First-principles data

Task: estimate the r2SCAN meta-GGA result for tetragonal Y3FeZn2 (space group P4/mmm).
Answer: total magnetic moment per atom 0.25 Bohr magnetons per atom

Q: What does MACE-MPA-0 (machine-learned potential) give for tetragonal Zn3BN3 (space group P4/mmm) (remark: without LO-TO splitting)?
A: The highest phonon wavenumber at q = 0 (without LO–TO splitting) is 1712 1/cm.

Task: estimate the DFT (PBEsol) result for cubic ZrC (-1.5% biaxial strain parallel to (110)).
Answer: mean density of states in a window of roughly ±0.2 eV centred on EF 0.150 states/eV per atom, average band velocity magnitude at EF 5.428 10⁵ m/s, strain-induced change in total energy 9.418 meV/atom and average in-plane stress (σxx + σyy)/2 (tensile > 0) -8.117 GPa

Task: estimate the WC result for orthorhombic Pt2B (space group Pnnm).
Answer: mean density of states in a window of roughly ±0.2 eV centred on EF 0.243 states/eV per atom

Q: What does WC give for orthorhombic CaYPt2 (space group Amm2)?
A: The mean density of states in a window of roughly ±0.2 eV centred on EF is 0.438 states/eV per atom and the average band velocity magnitude at EF is 5.194 10⁵ m/s.

Q: What does DFT-LDA give for monoclinic Cu2Ga2Se3S (space group C2)?
A: The mean atomic volume is 20.2 A^3/atom.

Task: estimate the HISS+SOC result for tetragonal CaRu2SiP (space group I4mm).
Answer: mean density of states in a window of roughly ±0.2 eV centred on EF 0.383 states/eV per atom

Task: estimate the LAK result for hexagonal Ti2Se (space group P63/mmc) (-3.6% biaxial strain parallel to (0001)).
Answer: mean atomic volume 17.2 A^3/atom
Experiment gives unstrained Ti2Se (Pnnm) a volume of 16.46 Å³/atom (diffraction).

Task: estimate the WC result for monoclinic HgSbOSe (space group C2).
Answer: formation energy per atom -0.58 eV per atom

Task: estimate the r2SCAN meta-GGA result for monoclinic SrCaY2Au4Zn4 (space group C2/m) (+2.4% biaxial strain parallel to (001)) (remark: doubtful: the average over energy may be far from the value at the Fermi level itself, and can even change the other way).
Answer: mean density of states in a window of roughly ±0.4 eV centred on EF 0.583 states/eV per atom

Task: estimate the HSE06 hybrid DFT result for tetragonal Mg5S4Te (space group I-4m2) (+1.5% biaxial strain parallel to (001)).
Answer: lattice strain Δd/d0 of the (001) planes -2.292 %

Q: What does PET-OMAD-S (machine-learned potential) give for rhombohedral In3GaAlAs5 (space group R3m)?
A: The second-order elastic constant C44 is 24.49 GPa, the Poisson's ratio (Hill) is 0.289, the hardness (Vickers, empirical estimate) is 4.204 GPa, the longitudinal sound speed in the polycrystalline material is 4.250 km s⁻¹, the isotropic aggregate VS is 2.314 km s⁻¹ and the Debye temperature from elastic constants is 259.2 K.

Q: What does v2-sregTM give for monoclinic Ta2WVC2 (space group Pm)?
A: The mean density of states in a window of roughly ±0.2 eV centred on EF is 0.415 states/eV per atom.

Task: estimate the PBE0+SOC result for orthorhombic BiCuHfS4 (space group Imma).
Answer: calculated smallest valence-to-conduction band gap at the same k-point 1.919 eV

Q: What does r2SCAN meta-GGA give for rock salt MgSe (space group Fm-3m)?
A: The modulus of rigidity (Hill average) is 46.96 GPa, the E_VRH is 114.2 GPa, the energy difference ΔE with respect to the zincblende phase is 9.37 meV/atom, the Poisson's ratio (Hill) is 0.216 and the longitudinal sound speed in the polycrystalline material is 5.554 km s⁻¹.

Q: What does MACE-MPA-0 (machine-learned potential) give for trigonal Ga3SbN3As (space group P3m1) (with the lattice vectors of Ga3AlN3As)?
A: The softest optical mode frequency at q = 0 (negative if unstable) is -39.79 1/cm.